Simulation summary

CaF2 (Fm-3m), (111) surface, 15.9 Å film | WC (remark: doubtful: it includes the strain energy of another functional's geometry) | surface formation energy: 0.44 J/m^2; vs measured: surface energy 0.45 J/m² (fluorite, single crystal, (111) face, cleavage)
O3-CoNaO2 (R-3m, #166), neutral O-site vacancy (V_O), 28-atom supercell | PBEsol | mean radial shift ⟨Δr⟩ of the defect's first neighbours (negative if inward): -0.047 angstrom | maximum host-atom displacement Δr_max: 0.059 angstrom
HgSeTeZn (P3m1, #156) | PBEsol | lowest zone-centre optic mode frequency (negative when imaginary): 24.34 cm⁻¹
CaCdS2O8 (Amm2), (010) surface, 10.4 Å film | vdW-DF2 | electron affinity (EA): 4.22 eV
Ga2SSe (P-3m1, #164), atomically thin sheet, 1L | PBE+D3(BJ) | cleavage energy: 0.30 J/m^2
HfTiGe2Si2 (C2), (100) surface, 4.4 Å film | SevenNet-l3i5 (machine-learned potential) | surface formation energy: 1.23 J/m^2
HfN5Ti4 (R-3m, #166), neutral N-site vacancy (V_N) (site 2 of 3), 40-atom supercell | r2SCAN | electronic DOS in a window of about ±0.4 eV centered on the Fermi energy: 0.402 states/eV per atom
GaInN2 (Pmn21, #31) | LDA | average volume per atom: 13.0 Å³ per atom
HfO9Pb3SnZr (Pm, #6) | PBEsol | average volume per atom: 14.1 Å³ per atom
ε-FeSi (P213), (001) surface, 20.0 Å film | r2SCAN+rVV10 (remark: doubtful) | workfunction: 4.66 eV
Ga4Ni3 (C2/m, #12), (001)-oriented surface, 9.3 Å thick layer | vdW-DF-C09 | electronic DOS in a window of about ±0.2 eV centered on the Fermi energy: 0.528 states/eV per atom
BP (R-3m, #166) | PBEsol (remark: doubtful: it includes the strain energy of another functional's geometry) | heat of formation: -0.34 eV per atom; vs measured: BP (cubic, F-43m): formation enthalpy -115.5 kJ/mol (298 K)
GeN2Sn (Ima2, #46), (010)-oriented surface, 7.8 Å thick layer | LDA | VBM depth below vacuum: 5.06 eV
B4FeNi3 (Amm2, #38), (010)-oriented surface, 7.1 Å thick layer | PBEsol | calculated band gap: 0.00 eV
rutile O2Ti, (100)-oriented surface, 13.9 Å thick layer | PBEsol | VBM depth below vacuum: 7.61 eV; vs measured: O2Ti (P42/mnm): ionisation energy 7.67 eV (single crystal, (110) face, UPS work function plus XPS valence-band edge)
AsGaIn5PSb4 (Cm, #8) | revPBE (remark: doubtful: it includes the strain energy of another functional's geometry) | heat of formation: -0.16 eV per atom
Sb2SeTe2, atomically thin sheet, +0.75% in-plane biaxial strain | PBEsol (remark: doubtful) | VBM depth below vacuum: 5.52 eV
GaInSe2 (P63mc, #186), atomically thin sheet, N = 3 layers | r2SCAN+D4 | calculated direct gap E_g,dir: 1.222 eV
Pb4Se3S, sheet | HSE06@PBE | electron affinity (EA): 2.92 eV
In2BiGaO6 (R3) | PBE | calculated band gap: 1.62 eV
TaTe4W (P-6m2, #187), neutral Te interstitial (Te_i), 24-site supercell, all Δμ = 0 relative to the elemental phases | PET-OMAD-S (machine-learned potential) (remark: doubtful: it includes the strain energy of another functional's geometry) | E_f: 2.55 eV
Cr3N6Nb2Ta (P31m, #157) | PET-OMat-S (machine-learned potential) | transverse sound velocity v_t of the polycrystalline aggregate: 2.358 km/s | elastic Debye temperature θ_D: 347.2 K
Sn2Pb6Se5Te2S (Pm) | PBE (remark: doubtful: it includes the strain energy of another functional's geometry) | ΔE_mix vs. Pm Sn2Pb6Se5Te3 and Pm Sn2Pb6Se5S3: 9.584 meV per atom
SSeW (C2/m, #12), neutral W-site vacancy (V_W) (site 1 of 2), 24-atom supercell | PBE+D3(BJ) | mean radial shift ⟨Δr⟩ of the defect's first neighbours (negative if inward): 0.000 angstrom | maximum host-atom displacement Δr_max: 0.478 angstrom
CuMg3O4 (Pm-3m, #221), neutral Cu-site vacancy (V_Cu), 32-site supercell, all Δμ = 0 relative to the elemental phases | r2SCAN | E_f: 0.68 eV
2H-WS2 (P63/mmc), sheet, 1 layer | optB88-vdW | cleavage energy: 0.45 J/m^2
B2 AlCo, (110)-oriented surface, 7.9 Å thick layer | r2SCAN | calculated band gap: 0.00 eV; vs measured: bulk AlCo (Pm-3m): band gap 0 eV (metallic, no gap)
Fe3Mo (P63/mmc, #194), (0001)-oriented surface, 8.1 Å thick layer | PBEsol | average nearest-neighbor distance ⟨d_NN⟩: 2.443 angstrom | film thickness t from the outermost nuclear positions: 6.024 angstrom | minimum nearest-neighbour distance: 2.429 angstrom
N5NbTi2Zr2 (Immm, #71), (010)-oriented surface, 4.4 Å thick layer | r2SCAN | workfunction: 2.61 eV
GeSi3 (C2/m, #12), (100)-oriented surface, 12.6 Å film with H-terminated surfaces | LDA | nucleus-to-nucleus film thickness excluding hydrogen atoms: 10.17 angstrom | d_min (non-H atoms only): 2.329 angstrom
Al6GaInN8 (Pm, #6), neutral N-site vacancy (V_N) (site 1 of 8), 32-atom supercell | PBE | calculated widest gap in the density of states around E_F: 1.780 eV | calculated HOMO-LUMO gap: 0.000 eV
Ca2Ti2MnO8 (C2/m), (110) surface, 5.2 Å film | PBEsol | electron affinity (EA): 3.70 eV